Simulation summary

crystal; symmetry; case; functional; remark; result; expt.
Mg1 O3 Si1; C2/m; biaxially strained by +1.5% in the (001) plane; DFT-PBEsol; -; volume 10.3 Å³/atom; unstrained Mg1 O3 Si1 (Pbca): volume = 10.41 Å³/atom (diffraction)
Al4 B1 Ga1 N6; P3m1; -; DFT-PBE; -; volume 10.1 Å³/atom; -
S2 Ti1; P-3m1; biaxially strained by +0.5% in the (0001) plane; DFT-PBEsol; doubtful; density of states within about 0.2 eV of the Fermi level 0.187 states/eV per atom; -
Ge3 Si2 Sn1; I-4m2; biaxially strained by +1% in the (001) plane; DFT-PBEsol; doubtful: the gap is so narrow that the bands may be crossed or inverted; computed smallest direct gap 0.102 eV; -
Hf2TaS3Te3; Cm; -; rev-vdW-DF2; -; mean distance from the Ta site to its 6 nearest neighbours 2.657 Å; -
Bi2ScTiO6; I4/m; -; DFT-r2SCAN; doubtful: it includes the strain energy of another functional's geometry; formation energy -2.32 eV/atom; -
corundum-type Mg4Ta2O9; -; biaxially strained by -1.2% in the (11-20) plane; HSE06@PBE; -; computed band gap 6.07 eV; -
Ca1 La2 O6 Ti1; P2_1/c; -0.75% axial strain in the [010] direction; DFT (LDA); -; volume 13.0 Å³/atom; -
MgV2O4; I41/amd; +1% biaxial strain in the (001) plane; DFT-r2SCAN; -; computed band gap 0.00 eV; -
Ta1 Te4 W1; P-6m2; -; rev-vdW-DF2; -; formation energy -0.15 eV/atom; -
InGa2AlSb4; Pmm2; -; TPSS; doubtful: the gap is so narrow that the bands may be inverted; electron effective mass 0.02 m_e; -
SrCaRuO4; I4mm; -; MACE-MPA-0 (machine-learned potential); -; formation energy -2.21 eV/atom; -
Ge1 Mg2 N4 Sn1; Pc; -; HSE06@PBE; -; computed smallest direct gap 3.001 eV; -
cubic SrTiO3; -; biaxially strained by -1.2% in the (110) plane; rigid-ion Morse (force field); -; volume 11.9 Å³/atom; unstrained SrTiO3 (Pm-3m): volume = 11.85 Å³/atom (diffraction)
Nb3 W2; Fmmm; -; DFT-PBE; -; volume 17.3 Å³/atom; -
ordered Ga0.5Al0.5N; P3m1; +2% biaxial (0001) strain at constant perpendicular cell length; HSE06@PBE; -; computed smallest direct gap 3.814 eV; -
Cu1 Fe2 Ni1; P3m1; -; EAM (force field); without LO-TO splitting; highest zone-center phonon 270 cm-1; -
delafossite LaCuO2; R-3m; -; DFT-PBE; -; volume 18.4 Å³/atom; volume = 18.10 Å³/atom (diffraction)
Al1 Mg2 Mn3 Te8; R-3m; -; vdW-DF-cx; -; magnetic moment 0.83 μB/atom; -
Se4 Sn1 Zr1; -; isolated sheet, biaxially strained in plane by +1%; DFT-PBEsol; -; work function 5.94 eV; -
ordered Cd0.6Zn0.4O; I4/mmm; -; DFT-PBEsol; doubtful; density of states within about 0.2 eV of the Fermi level 0.033 states/eV per atom; -
TaW4; C2/m; -2.4% biaxial strain in the (001) plane; DFT-PBEsol; -; volume 15.6 Å³/atom; -
ordered Sn0.5Si0.5C; P6_3mc; P3m1-ordered, unlike-pair fraction 50%; SevenNet-l3i5 (machine-learned potential); -; volume 13.2 Å³/atom; -
rutile TiO2; P4_2/mnm; -; PBEsol+U; -; hole mass (harmonic mean over directions) 2.370 m_e; TiO2 (anatase, I41/amd): hole mass = 0.8 m_e
Al1 Ga3 Li4 O8; P1; biaxially strained by +2.4% in the (001) plane; DFT-r2SCAN; -; "lattice constant a 5.099 Å; lattice constant b 5.497 Å; lattice constant c 6.223 Å; density 3.731 g/cm³; mean distance to the nearest neighbour 1.860 Å; shortest distance from Al to its first shell of neighbours 1.776 Å"; -
O9 Sn1 Sr3 Ti2; P4/mmm; -; optB88-vdW; doubtful: it includes the strain energy of another functional's geometry; formation energy -3.16 eV/atom; -
Al1 In1 O3; P6_3/mmc; in the unit cell of InGaO3; DFT-PBE; -; "elastic constant C33 230.5 GPa; elastic constant C44 97.45 GPa; Poisson's ratio (Hill average) 0.258; longitudinal speed of sound in a polycrystal 6.764 km/s; transverse speed of sound in a polycrystal 3.866 km/s; elastic Debye temperature 558.4 K"; -
rutile FeF2; P4_2/mnm; +2% biaxial (001) strain at constant perpendicular cell length; DFT-PBE; doubtful: it relaxed to a cell whose proportions differ from the given one's by over 8%; magnetic moment 0.00 μB/atom; "FeF2 (amorphous): saturation moment per atom = 1.3 μB (film, approximate; saturated at high field, below 21 K, magnetization)"
As1 Ca1 I1 Zn1; Pmm2; -; WC; without LO-TO splitting; highest zone-center phonon 303 cm-1; -
B1 LiCl; -; -; PET-OMat-S (machine-learned potential); -; volume 17.0 Å³/atom; volume = 17.00 Å³/atom (diffraction)
Co4 Fe5 Pd1; P4/m; -0.8% axial strain in the [110] direction; DFT-PBEsol; -; volume 11.4 Å³/atom; -
1H-CaAlSi; P-6m2; +0.5% biaxial strain in the (0001) plane; MACE-MPA-0 (machine-learned potential); without LO-TO splitting; highest zone-center phonon 423 cm-1; -